| formula | symmetry | case | theory | remark | result | lab value |
|---|---|---|---|---|---|---|
| GaNiTi | P-62m | biaxially strained by -0.5% in the (10-10) plane | MACE-MPA-0 (machine-learned potential) | - | lowest optical phonon at the zone centre (negative if imaginary) 116.2 cm⁻¹ | - |
| BaZnGa2Al | I-4m2 | - | DFT (LDA) | - | density of states within about 0.2 eV of the Fermi level 0.319 states/eV per atom | - |
| PtV5 | Cmmm | - | DFT-r2SCAN | - | density of states within about 0.2 eV of the Fermi level 0.802 states/eV per atom; shear modulus (Hill average) 76.75 GPa; Young's modulus (Hill average) 206.2 GPa; Poisson's ratio (Hill average) 0.343; longitudinal speed of sound in a polycrystal 5.897 km/s; transverse speed of sound in a polycrystal 2.880 km/s | - |
| SnSSe | P3m1 | - | HSE06+D3(BJ) | doubtful: it includes the strain energy of another functional's geometry | energy of formation -0.5 eV/atom | - |
| D019 MoRh3 | P63/mmc | - | DFT-HSE06 | - | calculated band gap 0.0 eV | - |
| Bi2La2PSbY2 | P2/m | biaxially strained by +2.4% in the (100) plane | r2SCAN+SOC | - | density of states within about 0.2 eV of the Fermi level 0.147 states/eV per atom | - |
| AuClRb2 | Cmcm | +1.2% uniaxial deformation along [010] | DFT-HSE06 | - | calculated smallest direct gap 0.736 eV; energy relative to the unstrained cell 0.347 meV/atom; uniaxial stress, positive in tension 0.236 GPa | - |
| Cl5FFr2GaNa | I4mm | - | PET-MAD-S 1.6 (machine-learned potential) | - | volume 27 Å³/atom | - |
| AgAl | Pnma | - | PET-OMat-S (machine-learned potential) | - | volume 18 Å³/atom | AgAl (R-3m): volume 17.18 Å³/atom (diffraction) |
| 1T-tantalum diselenide | - | +1% uniaxial deformation along [1-100] | HSE06+D3(BJ) | without LO-TO splitting | top optical phonon 287 cm-1 | - |
| Cd2Hg2ZnS5 | I-4m2 | -1.5% biaxial strain in the (001) plane | DFT-r2SCAN | - | energy relative to the unstrained cell 1.794 meV/atom; mean in-plane stress, positive in tension -0.799 GPa | - |
| Ba3SrSbBr5 | Imm2 | - | DFT-PBEsol | - | longitudinal speed of sound in a polycrystal 2.941 km/s; transverse speed of sound in a polycrystal 1.585 km/s; elastic Debye temperature 155.5 K | - |
| FeP2RhSr | I-4m2 | - | DFT-HSE06 | - | density of states within about 0.4 eV of the Fermi level 0.270 states/eV per atom; highest zone-centre vibration of the computed cell 445.5 cm⁻¹ | - |
| Mn2IrB2 | Cmmm | - | DFT-PBEsol | - | net moment 0.7 μB/atom | - |
| strontium peroxide (SrO2) | C2/c | biaxially strained by -1.5% in the (001) plane | PET-OMat-S (machine-learned potential) | - | energy relative to the unstrained cell 2.714 meV/atom; mean in-plane stress, positive in tension -1.860 GPa | - |
| BaCdCu | P-6m2 | - | DFT-PBEsol | - | elastic constant C13 25.40 GPa; elastic constant C33 36.92 GPa; elastic constant C44 13.38 GPa; Drude plasma energy (mean over directions) 4.769 eV; Drude plasma energy (in the basal plane) 5.155 eV; Drude plasma energy (along c) 3.884 eV | - |
| Cd3Hg4Mg4Zn | P-43m | - | DFT-PBEsol | - | lowest optical phonon at the zone centre (negative if imaginary) 24.03 cm⁻¹ | - |
| AlGaIn2Se4 | P1 | (001)-plane biaxial strain: +1.6%, cell clamped out of plane | DFT-PBEsol | doubtful | mean electronic relative permittivity 11.12; long-wavelength refractive index (mean over directions) 3.335 | - |
| cubic boron arsenide | - | -1.5% uniaxial deformation along [001] | DFT-PBEsol | - | volume 14 Å³/atom | unstrained BAs (F-43m): volume 13.63 Å³/atom (diffraction) |
| 1T-vanadium disulfide | - | +1.2% uniaxial deformation along [11-20] | r2SCAN-L | - | density of states within about 0.2 eV of the Fermi level 0.401 states/eV per atom; mean Fermi velocity 1.626 10⁵ m/s; spin polarisation near the Fermi level 53.73 %; largest spin moment on one atom 1.050 μB | - |
| Ba | Cmcm | - | DFT-PBEsol | - | volume 58 Å³/atom | Ba (Im-3m): volume 62.50 Å³/atom (5 K, diffraction) |
| scandium niobate (ScNbO4) | C2/c | in the unit cell of LuNbO4 | DFT-HSE06 | - | calculated band gap 4.9 eV | ScNbO4 (P2/c): optical gap 4.8 eV (from a fit with excitons, not a Tauc plot, at room temperature, by diffuse reflectance, on a powder) |
| AlCa3N3 | P4/mmm | +1% uniaxial deformation along [001] | DFT-HSE06 | - | density of states within about 0.2 eV of the Fermi level 0.132 states/eV per atom; energy relative to the unstrained cell 0.629 meV/atom; uniaxial stress, positive in tension 1.222 GPa | - |
| Cd2SeTe | P4/nmm | - | MS-PBEl | - | volume 26 Å³/atom | - |